Crystal  Symmetry  System  Method  Remark  Result  experimental value
NiRh$_2$  I4/mmm, tetragonal  constrained to the IrRh$_2$ lattice  r2SCAN  -  magnetic moment 1.0 μB per atom  -
YAu5  P6/mmm  on the lattice of YZn5  r2SCAN  -  resistivity times mean free path, ρλ (along c) 8.234 10⁻¹⁶ Ω m²  -
LaCeY6Ag4  I4/mmm  -  LDA  -  largest spin moment on one atom 0.000 μB  -
HgPb$_2$Cl$_4$  C2/m, monoclinic  -  rSCAN  doubtful: it includes the strain energy of another functional's geometry  formation energy -1.1 eV per atom  -
ZrPdSi  Pnma, orthorhombic  -  PBEsol  -  formation energy -1.1 eV per atom  -
Pt5Ag3  R-3m  -  r2SCAN  -  phonon-limited resistivity at 300 K 8 μΩ cm  -
InAlSe$_3$  Cc, monoclinic  -  LDA  -  calculated band gap 1.1 eV  -
SrRuPb2O6  R-3  -  AM05+SOC  -  density of states within about 0.2 eV of the Fermi level 0.424 states/eV per atom; largest spin moment on one atom 0.942 μB; largest orbital moment on one atom, in size 0.049 μB  -
Pb$_3$Se$_2$Te  P2$_1$/m, monoclinic  -  r2SCAN  -  lowest optical phonon at the zone centre (negative if imaginary) 18.05 cm⁻¹  -
SrAuAs  P6$_3$/mmc, hexagonal  -  HSE06  -  calculated band gap 0.0 eV  -
gallium nitride  -  +3% equibiaxial strain in (11-20)  r2SCAN  -  strain normal to the (11-20) plane -1.600 %  -
wurtsalt ZnZrN$_2$  -  -  B1WC  -  calculated band gap 3.2 eV  -
Cs$_2$MgSnTe$_4$  I-42m, tetragonal  -  r2SCAN  without LO-TO splitting  highest zone-center phonon 247 cm⁻¹  -
Pb$_2$Fe$_2$OS$_2$F$_2$  I4/mmm, tetragonal  at 4 GPa  PET-OMat-S (machine-learned potential)  -  volume 16 Å³ per atom  -
Rb4CdP2  R-3m  -  PBEsol+D3(BJ)  -  volume 37 Å³ per atom  -
half-Heusler ZrCoAs  -  +1.2% equibiaxial strain in (001)  PBEsol  without LO-TO splitting  highest zone-center phonon 255 cm⁻¹  -
ScPtIn  P-62m, hexagonal  -  r²SCAN+SOC  -  density of states within about 0.2 eV of the Fermi level 0.596 states/eV per atom  -
BaSr3Zn2  P4mm  +2% uniaxial strain along [001]  HSE06  without LO-TO splitting  highest zone-center phonon 107 cm⁻¹  -
CdHgSeTe  P3m1, trigonal  -  Stillinger-Weber (force field)  -  volume 31 Å³ per atom  -
SnGeSi  P-3m1, trigonal  -  HSE06  doubtful  calculated smallest direct gap 0.272 eV  -
iodine monochloride  P2$_1$/c, monoclinic  -  rVV10  -  lowest optical phonon at the zone centre (negative if imaginary) 27.08 cm⁻¹  -
WAlO4  C2/m  -2% biaxial strain in the (001) plane  r2SCAN  -  volume 10 Å³ per atom  unstrained WAlO4 (C2/m): volume = 9.78 Å³/atom (diffraction)
Sn$_4$SSe$_2$Te  P4/mmm, tetragonal  -  r2SCAN  -  density 5.890 g/cm³; mean distance to the nearest neighbour 2.949 Å; lattice constant a 4.301 Å; lattice constant c 12.08 Å; mean distance from the Sn site to its 6 nearest neighbours 3.035 Å  -
AuSnAs  P3m1, trigonal  -  SevenNet-l3i5 (machine-learned potential)  -  lowest optical phonon at the zone centre (negative if imaginary) 58.74 cm⁻¹  -